Ba2MgB2S6 (C2/m), (100) surface, 14.9 Å film by HSE06 -> calculated minimum direct band gap 2.575 eV
Mn4Co4Si3Ge (Pm, monoclinic) by PBEsol -> electron spin polarization in an energy window around EF -21.63 %, maximum spin magnetic moment on a single atom 2.838 μB, E_mix (ref. MnCoSi and MnCoGe, both Pnma) 2.406 meV atom⁻¹
TiIrSi (Pnma, orthorhombic), Ir_{Si}^{0} defect, simulation box of 24 atoms by r²SCAN+D3(BJ)-ATM -> D(E) averaged from about 0.4 eV below to about 0.4 eV above EF 0.576 states/eV per atom
YTaNbGe2 (F222, orthorhombic) by LDA (remark: doubtful: it includes the strain energy of another functional's geometry) -> E_mix (ref. YTa2Ge2 and YNb2Ge2, both I4/mmm) 0.808 meV atom⁻¹
Sn2GeSi (P-3m1) by PBEsol (remark: without LO-TO splitting) -> highest phonon wavenumber at q = 0 (without LO–TO splitting) 327 cm⁻¹
Mg14GaSn (P-6m2, hexagonal) by LDA -> D(E) averaged from about 0.4 eV below to about 0.4 eV above EF 0.411 states/eV per atom
Mg3Cd2Zn3O8 (Pm), neutral Cd vacancy (site 2 of 2), 32-atom cell by r²SCAN+D3(BJ)-ATM -> net spin magnetic moment per cell 2 μB, maximum spin magnetic moment on a single atom 0.669 μB
Sc4AlInN6 (Cmmm, orthorhombic) by r²SCAN (remark: doubtful: the cell and its end members may not have kept one structure) -> E_mix (ref. Sc2InN3 and Sc2AlN3, both I4/mmm) 21.80 meV atom⁻¹
MnCo5 (P4/mmm, tetragonal) by SevenNet-0 (machine-learned potential) -> bulk modulus B 128 GPa
Y2NBi (P4/nmm, tetragonal), (100) face, 11.3-Å-thick slab by mBEEF -> calculated bandgap energy 0.00 eV
Mg2Pb3S4Se (C2/m, monoclinic), V_{Pb}^{0} defect (next to 3 S and 3 Se), 30-atom cell, chemical potentials of the pure elements by LDA (remark: doubtful: it includes the strain energy of another functional's geometry) -> energy of formation 2.04 eV
TaW7 (P4/mmm, tetragonal), Pb_{Ta} defect, site fraction 1/4 by r²SCAN -> D(E) averaged from about 0.4 eV below to about 0.4 eV above EF 0.381 states/eV per atom
InAl3PAs3 (P3m1, trigonal), (11-20) face, 8.1-Å-thick slab by PBEsol -> surface energy γ 0.64 J m⁻²
Zr5Al2Sn (Fmmm), neutral Sn-on-Zr antisite (14-fold site), 32-atom cell by r²SCAN -> mean radial shift ⟨Δr⟩ of the defect's first neighbours (negative if inward) 0.020 Å, maximum change in position of a host atom 0.168 Å
Mg3Sc2SiO8 (Cm, monoclinic), Cu_{Mg} defect (site 1 of 3), site fraction 1/6 by PBEsol -> substitution energy 4.92 eV
Ga2S2Te (Cc), (010) surface, 6.9 Å film by HSEsol -> electron affinity 4.15 eV
rock-salt ThC by HSE06 -> D(E) averaged from about 0.2 eV below to about 0.2 eV above EF 0.248 states/eV per atom, mean Fermi speed 3.856 10⁵ m/s
ZnInNO (Pca21), neutral In-on-Zn antisite, 32-atom cell, from the pure elements by HSE06 (remark: doubtful: it includes the strain energy of another functional's geometry) -> energy of formation 1.11 eV
Co2Al3Si (Fd-3m, cubic), Al_{Si}^{0} defect, simulation box of 24 atoms by PBEsol+DMFT -> maximum long-time d-shell magnetic moment in the paramagnetic phase 0.063 μB, maximum equal-time d-shell moment 1.310 μB
MgGeO3 ilmenite, Ru_{Ge} defect, 25% Ru-doped by sX-LDA -> calculated largest energy gap near the Fermi level 2.013 eV, calculated energy of the lowest unoccupied state relative to the highest occupied state 2.013 eV, net spin magnetic moment per cell 2 μB, maximum spin magnetic moment on a single atom 1.802 μB [measured: undoped MgGeO3 (Pbca): optical gap 5.68 eV (polycrystal, 295 K, diffuse reflectance)]
Sr2CdPAs (Cmc21), (110) surface, 12.6 Å film by PET-MAD-S 1.6+D3(BJ) (machine-learned potential) -> surface energy γ 1.15 J m⁻²
InGaAl2P4 (R3m, rhombohedral), V_{Ga}^{0} defect, 32-atom cell, chemical potentials of the pure elements by LDA (remark: doubtful: it includes the strain energy of another functional's geometry) -> energy of formation 4.35 eV
Ba4La4Sb3As (Amm2) by PET-OMat-S (machine-learned potential) -> bulk modulus B 30 GPa
Ge5Si7 (P2), neutral Si vacancy (site 3 of 5), 48-atom cell by r²SCAN -> mean radial shift ⟨Δr⟩ of the defect's first neighbours (negative if inward) -0.295 Å, maximum change in position of a host atom 0.444 Å